platinum sulfide PtS (space group P42/mmc, #131) / r²SCANh / calculated least direct gap: 1.57 eV / density: 10.16 g/cm³ / energy above competing phases: -167 meV/atom [expt.: band gap 0.64 eV (tetragonal, B17, polycrystal, thermal gap, p-type), density 10.254 g/cm³ (cooperite, 298 K, X-ray diffraction)]
AgAsO2 (space group C2, #5) / hybrid DFT (HSE06) / calculated least direct gap: 3.82 eV / calculated band gap with spin-orbit coupling: 3.71 eV / density: 5.17 g/cm³ / energy above competing phases: 38 meV/atom
Hg3BeTe4 (space group I-42m) / hybrid DFT (HSE06) / calculated least direct gap: 0.87 eV / calculated band gap with spin-orbit coupling: 0.56 eV
BiAl(BO3)2 (space group R-3, #148) / hybrid DFT (HSE06) / calculated least direct gap: 5.79 eV
yttrium tungsten oxide Y2WO6 (space group P212121, #19) / hybrid DFT (HSE06) / calculated least direct gap: 4.85 eV / calculated band gap with spin-orbit coupling: 4.78 eV
Li2HfWO6 (space group R3) / hybrid DFT (HSE06) / calculated least direct gap: 4.75 eV
Mg3TeO6 (space group R-3, #148) / r²SCAN+rVV10 / calculated least direct gap: 4.31 eV
SrMg2(PO4)2 (space group P-3, #147) / hybrid DFT (HSE06) / calculated least direct gap: 6.68 eV / calculated band gap with spin-orbit coupling: 6.67 eV / density: 2.90 g/cm³ / energy above competing phases: 2 meV/atom
Ti3GeO8 (space group Immm, #71) / HSEsol / calculated least direct gap: 3.10 eV / density: 4.84 g/cm³ / energy above competing phases: 38 meV/atom
Al2SnO5 (space group C2/c) / hybrid DFT (HSE06) / calculated least direct gap: 4.12 eV / calculated band gap with spin-orbit coupling: 4.01 eV
alpha-Bi2Te3 / hybrid DFT (HSE06) / calculated least direct gap: 0.91 eV [expt.: smallest direct gap 0.18 eV]
RbNbSBr4 (space group P4/n, #85) / hybrid DFT (HSE06) / calculated least direct gap: 2.81 eV / calculated band gap with spin-orbit coupling: 2.68 eV
LiCr3O8 (space group Pnnm) / hybrid DFT (HSE06) / calculated least direct gap: 3.32 eV / density: 3.37 g/cm³ / energy above competing phases: 55 meV/atom
calcium zirconium oxide Ca2ZrO4 (space group P4122, #91) / hybrid DFT (HSE06) / calculated least direct gap: 5.84 eV / density: 3.77 g/cm³ / energy above competing phases: 17 meV/atom
LiSbTe2 (space group R-3m, #166) / r²SCAN+rVV10 / calculated least direct gap: 1.00 eV
strontium hafnium sulfide Sr2HfS4 (space group Pbam, #55) / hybrid DFT (HSE06) / calculated least direct gap: 2.39 eV / calculated band gap with spin-orbit coupling: 2.38 eV
Cu2ZnGeTe4 (space group I-42m) / hybrid DFT (HSE06) / calculated least direct gap: 0.53 eV / calculated band gap with spin-orbit coupling: 0.17 eV
yttrium molybdenum oxide Y2Mo4O15 (space group P21/c, #14) / hybrid DFT (HSE06) / calculated least direct gap: 5.04 eV / density: 3.91 g/cm³ / energy above competing phases: 14 meV/atom
barium palladium sulfide BaPd2S4 (space group P21/m, #11) / hybrid DFT (HSE06) / calculated least direct gap: 1.17 eV / calculated band gap with spin-orbit coupling: 1.07 eV
Bi2MgO6 (space group P42/mnm) / hybrid DFT (HSE06) / calculated least direct gap: 1.04 eV [expt.: band gap 1.66 eV (trirutile, powder, UV-Vis diffuse reflectance)]
barium gallium oxide Ba3Ga4O9 (space group P-1, #2) / hybrid DFT (HSE06) / calculated least direct gap: 4.74 eV
magnesium hafnium oxide Mg2HfO4 (space group C2/m, #12) / DFT (r2SCAN) / calculated least direct gap: 4.42 eV
Ti2VO4 (space group P4322) / r²SCAN+U / calculated least direct gap: 1.18 eV
magnesium cadmium zinc telluride MgCd2ZnTe4 (space group I-4, #82) / hybrid DFT (HSE06) / calculated least direct gap: 2.04 eV / calculated band gap with spin-orbit coupling: 1.74 eV